First-principles data

EuLa2Ni3Zn [Cmcm] was studied in PBE+U, where its volume equals 21.4 Å³/atom.
ZrTiC2 [P4/mmm] was studied in r²SCAN, where its volume equals 11.7 Å³/atom.
CaMgCuS3 [P-6] (+3% uniaxial strain along [0001]) was studied in MACE-MPA-0 (machine-learned potential), where its volume equals 21.5 Å³/atom.
Al4AsSb3 [Cm] (+1.5% biaxial strain in the (010) plane) was studied in PBEsol, where its volume equals 28.2 Å³/atom.
In4GaAlAs6 [P3m1] was studied in r²SCAN, where its volume equals 26.6 Å³/atom.
Ti3HfCN3 [Amm2] (+1.5% biaxial strain in the (100) plane) was studied in vdW-DF-C09, where its volume equals 10.4 Å³/atom.
NaCl-type indium monoselenide was studied in PET-MAD-S 1.6 (machine-learned potential), where its volume equals 25.3 Å³/atom.
Cd5S4Se [R3m] was studied in PBE, where its volume equals 26.9 Å³/atom.
HfGeSi2O8 [Pmmm] (at 20 GPa) was studied in revTPSS, where its volume equals 8.9 Å³/atom.
Within PBE, HgS [P63mc] is found to have a volume of 27.1 Å³/atom. Experiment gives HgS (F-43m) a volume of 25.05 Å³/atom (diffraction).
Li4TaCo3O8 [R-3m] (-3% uniaxial strain along [0001]) was studied in PBEsol, where its volume equals 8.8 Å³/atom.
GaAl2Sb3 [I-4m2] was studied in SevenNet-l3i5 (machine-learned potential), where its volume equals 30.1 Å³/atom.
NbO (niobium monoxide) [Pm-3m] was studied in r²SCAN, where its volume equals 12.5 Å³/atom. When it is measured, the volume is 12.44 Å³/atom (diffraction).
PbVN2F2 [Pm] was studied in PET-OMat-S (machine-learned potential), where its volume equals 15.4 Å³/atom.
NaMnNbO4 [P4322] was studied in PBE+U, where its volume equals 13.2 Å³/atom.
PbLi6Sc [R-3m] was studied in PBEsol, where its volume equals 19.2 Å³/atom.